{"formula": "ordered W0.5Mo0.5SSe", "sg": "Cm", "xc": "optB88-vdW", "atomic volume [Å3/atom]": 20.0}
{"formula": "indium phosphide (InP)", "case": "(110) facet, 8.4-Å-thick slab", "expt.": "ionisation energy = 5.69 eV ((110) face, photoelectric threshold)", "xc": "HSE06@PBE", "ionisation energy [eV]": 5.63}
{"formula": "AlBN2(11-20)", "sg": "R3m", "case": "5.7-Å-thick slab", "xc": "PET-OMat-S (machine-learned potential)", "surface energy per unit area [J m⁻²]": 0.25}
{"formula": "gallium antimonide (GaSb)", "expt.": "a = 6.095 Å (zincblende, 77 K)", "xc": "PBE", "a [angstrom]": 6.217}
{"formula": "ordered Sn0.25Si0.25Ge0.5(11-20)", "sg": "P3m1", "case": "d_slab = 8.3 Å, hydrogen termination", "xc": "rev-vdW-DF2", "calculated band gap Eg [eV]": 1.25}
{"formula": "TaPt3SSe7", "sg": "P3m1", "xc": "r2SCAN+rVV10", "N(E) within ~0.4 eV of EF [states/eV per atom]": 0.288}
{"formula": "Sn2PtS4Se2", "case": "P on the Se site (P_Se) in a sheet, site fraction 1/6", "xc": "PBE", "total magnetization of the cell [μ_B]": 1, "largest on-site spin moment [μ_B]": 0.268}
{"formula": "SrBiO2Cl(100)", "sg": "Cmcm", "case": "11.4-Å-thick slab", "xc": "PBE+D3(BJ)", "ionisation energy [eV]": 5.82}
{"formula": "intermetallic NiFe(100)", "sg": "C2/m", "case": "4.1-Å-thick slab", "xc": "PET-OMat-S (machine-learned potential)", "surface energy per unit area [J m⁻²]": 2.03}
{"formula": "Ge2PbC3", "sg": "P3m1", "xc": "LDA", "N(E) within ~0.4 eV of EF [states/eV per atom]": 0.174}
{"formula": "Al2NP", "sg": "P3m1", "xc": "PET-OMAD-S+D3(BJ) (machine-learned potential)", "atomic volume [Å3/atom]": 14.6}
{"formula": "magnesium zinc oxide (Mg2ZnO3)", "sg": "P-3m1", "case": "(10-10) facet, 5.1-Å-thick slab", "xc": "WC", "ionisation energy [eV]": 5.74}
{"formula": "cubic Laves phase CeAl2", "case": "neutral Ce-site vacancy (V_Ce), Al-rich case, periodic cell with 24 atoms", "xc": "PET-OMat-S (machine-learned potential)", "ΔEf [eV]": 0.71}
{"formula": "In3Ga3Sb5As", "sg": "Cm", "xc": "LDA", "excess enthalpy over a mechanical mixture of R3m InGaSb2 and R3m InGaAs2 [meV atom⁻¹]": -4.135}
{"formula": "RhWO2S2", "sg": "Cmmm", "case": "(010) surface, 8.0 Å film", "xc": "PBEsol", "calculated band gap Eg [eV]": 0.00}
{"formula": "strontium gold oxide (SrAu2O4)", "sg": "I4_1/a", "case": "neutral Au-site vacancy (V_Au), 28 atoms per supercell, pure elements as reference", "xc": "PBEsol", "ΔEf [eV]": 4.48}
{"formula": "AlOCl", "sg": "Pmmn", "case": "sheet, 2 layers", "xc": "r2SCAN+D3(BJ)", "calculated minimum direct energy gap [eV]": 7.104}
{"formula": "copper indium aluminum oxide (Cu3In2AlO6)", "sg": "C2/m", "xc": "PBEsol", "a [angstrom]": 11.55, "unit cell dimension b [angstrom]": 3.137, "cell parameter along the c axis [angstrom]": 9.386, "volumetric mass density [g/cm³]": 6.066, "average nearest-neighbor distance ⟨dNN⟩ [angstrom]": 1.890, "angle β between the conventional lattice vectors a and c [degrees]": 119.0}
{"formula": "titanium tantalum aluminum carbide (TiTaAlC)", "sg": "P-3m1", "case": "Si on the Al site (Si_Al), site fraction 1/8", "xc": "PBEsol", "remark": "doubtful: it includes the strain energy of another functional's geometry", "ΔE_sub [eV]": -0.29}
{"formula": "indium aluminum oxide (InAlO3)", "sg": "R3m", "xc": "MACE-MPA-0 (machine-learned potential)", "C44 [GPa]": 102.5, "Poisson's ratio (Voigt–Reuss–Hill average)": 0.297, "longitudinal wave velocity of the polycrystalline aggregate [km s⁻¹]": 7.185, "transverse wave speed cT in a polycrystalline solid [km s⁻¹]": 3.859, "Debye temperature derived from elastic moduli [K]": 572.9}
{"formula": "α-PbO2-type GeO2(100)", "case": "8.6-Å-thick slab", "xc": "PBEsol", "surface energy per unit area [J m⁻²]": 1.67}
{"formula": "Sn2S3Se", "sg": "Cm", "case": "sheet, 2 layers", "xc": "rev-vdW-DF2", "calculated minimum direct energy gap [eV]": 0.961}
{"formula": "AlSb", "sg": "I-4m2", "case": "(100) surface, 16.3 Å film", "expt.": "AlSb (zincblende, F-43m): work function = 4.86 eV", "xc": "PBEsol", "work function Φ [eV]": 4.15}
{"formula": "iron arsenide (Fe2As)", "sg": "P4/nmm", "case": "(001) facet, 17.3-Å-thick slab", "xc": "r2SCAN", "N(E) within ~0.2 eV of EF [states/eV per atom]": 0.714, "spin polarisation in the vicinity of the Fermi level [%]": -25.51, "largest on-site spin moment [μ_B]": 2.734}
{"formula": "ordered W0.5Mo0.5Se0.5Te1.5", "sg": "P3m1", "case": "Bi on the Se site (Bi_Se), site fraction 1/4", "xc": "rev-vdW-DF2", "calculated largest energy gap near the Fermi level [eV]": 0.389, "calculated energy gap between occupied and unoccupied states [eV]": 0.000}
{"formula": "Cs2PbGeCl6", "sg": "Fm-3m", "xc": "r2SCAN", "hole effective mass (harmonic mean over directions) [m_0]": 0.138}
{"formula": "Ta2Mo2CN3", "sg": "P3m1", "xc": "PET-OMAD-S (machine-learned potential)", "isotropic shear modulus μ (Hill approximation) [GPa]": 189.3, "aggregate Young's modulus Y (VRH) [GPa]": 475.5, "C11 [GPa]": 530.2, "C12 [GPa]": 198.4, "C13 [GPa]": 202.2, "C33 [GPa]": 673.9}
{"formula": "NaCl-type BaTe(110)", "case": "12.5-Å-thick slab", "xc": "PBE", "average nearest-neighbor distance ⟨dNN⟩ [angstrom]": 3.458, "extent of the slab's atomic coordinates along the surface normal [angstrom]": 9.999, "closest atom–atom distance [angstrom]": 3.401}
{"formula": "ordered KBr0.75Cl0.25", "sg": "Im-3m", "case": "O on the Br site (O_Br), site fraction 1/12", "xc": "PBE+D3(BJ)", "total magnetization of the cell [μ_B]": 1, "largest on-site spin moment [μ_B]": 0.974}
{"formula": "titanium tantalum carbide (TiTaC2)", "sg": "R-3m", "xc": "PBEsol", "a [angstrom]": 3.097, "cell parameter along the c axis [angstrom]": 15.12, "volumetric mass density [g/cm³]": 10.03, "average nearest-neighbor distance ⟨dNN⟩ [angstrom]": 2.181, "closest atom–atom distance [angstrom]": 2.174}
{"formula": "VS2", "sg": "P-3m1", "xc": "PBE+D3(BJ)", "N(E) within ~0.2 eV of EF [states/eV per atom]": 0.686, "average Fermi velocity [10⁵ m/s]": 3.405}
{"formula": "barium titanium nickel antimonide (BaTiNi2Sb2)", "sg": "R3m", "case": "(11-20) facet, 6.4-Å-thick slab", "xc": "PBEsol", "electron affinity [eV]": 3.59}